Computed values

## ScNbO4 (space group Pnc2)
HSE06 hybrid DFT results
calculated smallest direct gap: 4.927 eV
expt.: ScNbO4 (P2/c): optical gap = 4.8 eV (from a fit with excitons, not a Tauc plot, at room temperature, by diffuse reflectance, on a powder)

## CuNiO2 (space group C2/m), -0.5% biaxial strain in the (001) plane
HSE06 hybrid DFT results
remark: doubtful
net magnetic moment: 0.25 μB per atom